Computed values

Calculations on titanium diselenide in P2_1/c with r2SCANh yield a mean atomic volume of 20.9 Å³ per atom. As measured, TiSe2 (P-3m1) has a volume of 21.60 Å³/atom (diffraction).
With SCC-DFTB (tight binding), we obtain for silicon-III (-3% biaxial (001) strain at constant perpendicular cell length) an E_strained − E_unstrained of 27.71 meV/atom and a ⟨σ∥⟩ (tension positive) of -8.508 GPa.
With r2SCAN+D3(BJ)-ATM, we obtain for ZnCu2Sc3 in P4/mmm (-0.5% [110] uniaxial strain) a near-Fermi-level density of states (DOS, window half-width ≈ 0.2 eV) of 0.623 states/eV per atom, an E_strained − E_unstrained of 0.134 meV/atom and a σ (uniaxial, tension positive) of -0.647 GPa.
With HSE06, we obtain for Fr2AsCl5 in I4mm a theoretical band gap Eg of 4.19 eV.